DFT results

InGa2Al2As2P3 (space group Cm) | GFN1-xTB (tight binding) | Hill shear modulus: 32.80 GPa | modulus of elasticity (Hill average): 84.73 GPa | maximum phonon frequency at Γ (simulation cell): 415.9 cm⁻¹ | isotropic Poisson ratio (VRH): 0.291 | empirically estimated Vickers hardness: 4.953 GPa | longitudinal sound velocity vl (polycrystalline): 5.258 km/s
Fe5Co2MnPtNi (space group Pm) | MACE-MPA-0 (machine-learned potential) | Hill shear modulus: 55.44 GPa | modulus of elasticity (Hill average): 149.8 GPa | maximum phonon frequency at Γ (simulation cell): 249.9 cm⁻¹ | isotropic Poisson ratio (VRH): 0.351 | longitudinal sound velocity vl (polycrystalline): 5.006 km/s | shear sound speed (polycrystalline): 2.400 km/s
BaSrHf2O6 (space group Cmmm) | MACE-MPA-0 (machine-learned potential) | Hill shear modulus: 93.98 GPa | modulus of elasticity (Hill average): 234.2 GPa | maximum phonon frequency at Γ (simulation cell): 760.2 cm⁻¹ | isotropic Poisson ratio (VRH): 0.246 | longitudinal sound velocity vl (polycrystalline): 5.992 km/s | shear sound speed (polycrystalline): 3.478 km/s
V2FeCo5N2 (space group Fmmm) | MACE-MPA-0 (machine-learned potential) | Hill shear modulus: 131.2 GPa | modulus of elasticity (Hill average): 327.5 GPa | maximum phonon frequency at Γ (simulation cell): 673.7 cm⁻¹ | mixing enthalpy with respect to P4/mmm VFe3N and P4/mmm VCo3N: -17.52 meV atom⁻¹
AlPb3 (space group Pm-3m) | PBEsol | Hill shear modulus: 9.05 GPa | modulus of elasticity (Hill average): 25.53 GPa | maximum phonon frequency at Γ (simulation cell): 102.6 cm⁻¹ | ħω_p (directional average): 8.598 eV | orientationally averaged ρλ figure of merit: 8.407 10⁻¹⁶ Ω m² | isotropic Poisson ratio (VRH): 0.411
In2Ga3AlSb2As4 (space group Cm) | MACE-MPA-0+D3(BJ) (machine-learned potential) | Hill shear modulus: 26.33 GPa | modulus of elasticity (Hill average): 68.79 GPa | maximum phonon frequency at Γ (simulation cell): 325.2 cm⁻¹ | mixing enthalpy with respect to Cm In2Ga3AlAs6 and Cm In2Ga3AlSb6: 8.395 meV atom⁻¹ | isotropic Poisson ratio (VRH): 0.306 | empirically estimated Vickers hardness: 3.976 GPa
Zn3CdS4 (space group P-43m) | Stillinger-Weber (force field) | Hill shear modulus: 35.67 GPa | modulus of elasticity (Hill average): 93.93 GPa | mixing enthalpy with respect to F-43m CdS and F-43m ZnS: 9.970 meV atom⁻¹ | isotropic Poisson ratio (VRH): 0.317 | longitudinal sound velocity vl (polycrystalline): 5.560 km/s | shear sound speed (polycrystalline): 2.879 km/s
InGaP2 (space group Cm) | GFN1-xTB (tight binding) | Hill shear modulus: 33.55 GPa | modulus of elasticity (Hill average): 87.14 GPa | isotropic Poisson ratio (VRH): 0.299 | empirically estimated Vickers hardness: 5.066 GPa | longitudinal sound velocity vl (polycrystalline): 5.240 km/s | shear sound speed (polycrystalline): 2.808 km/s
GaAl3Sb4 (space group Pm) | PBEsol | Hill shear modulus: 28.70 GPa | modulus of elasticity (Hill average): 73.03 GPa | isotropic Poisson ratio (VRH): 0.272 | empirically estimated Vickers hardness: 4.333 GPa | longitudinal sound velocity vl (polycrystalline): 4.493 km/s | shear sound speed (polycrystalline): 2.513 km/s
caesium nickel chloride (space group P6_3/mmc) | r2SCAN+rVV10 | Hill shear modulus: 12.43 GPa | modulus of elasticity (Hill average): 31.61 GPa | second-order elastic constant C11: 39.57 GPa | second-order elastic constant C12: 13.86 GPa | second-order elastic constant C13: 9.27 GPa | second-order elastic constant C33: 66.93 GPa [experiment: C11 = 35.8 GPa (295 K, ultrasonic phase comparison), C13 = 10 GPa (295 K, ultrasonic phase comparison), C33 = 62.5 GPa (295 K, ultrasonic phase comparison)]
CsKSBr3I3 (space group R3m) | SevenNet-l3i5+D3(BJ) (machine-learned potential) | Hill shear modulus: 2.57 GPa | modulus of elasticity (Hill average): 7.22 GPa | second-order elastic constant C11: 18.68 GPa | second-order elastic constant C12: 11.84 GPa | second-order elastic constant C13: 8.47 GPa | second-order elastic constant C33: 18.94 GPa
zinc blende aluminum monophosphide (space group F-43m) | GFN1-xTB (tight binding) | Hill shear modulus: 35.17 GPa | modulus of elasticity (Hill average): 88.75 GPa | second-order elastic constant C11: 95.18 GPa | second-order elastic constant C12: 45.50 GPa | second-order elastic constant C44: 44.41 GPa | isotropic Poisson ratio (VRH): 0.262
YSc3In2N6 (space group C2/m) | PET-OMat-S (machine-learned potential) | Hill shear modulus: 109.4 GPa | modulus of elasticity (Hill average): 270.4 GPa
GeSn3Si2N8 (space group Pm) | PET-OMAD-S (machine-learned potential) | Hill shear modulus: 48.32 GPa | modulus of elasticity (Hill average): 130.6 GPa | maximum phonon frequency at Γ (simulation cell): 941.6 cm⁻¹ | isotropic Poisson ratio (VRH): 0.351 | empirically estimated Vickers hardness: 7.297 GPa | longitudinal sound velocity vl (polycrystalline): 6.389 km/s
Ti2Al2CN (space group Imm2) | PET-MAD-S 1.6 (machine-learned potential) | Hill shear modulus: 109.0 GPa | modulus of elasticity (Hill average): 268.8 GPa
zinc blende SiGe | optB88-vdW | Hill shear modulus: 56.15 GPa | modulus of elasticity (Hill average): 134.2 GPa | isotropic Poisson ratio (VRH): 0.195 | longitudinal sound velocity vl (polycrystalline): 6.229 km/s | shear sound speed (polycrystalline): 3.833 km/s | θD from the mean sound velocity: 450.2 K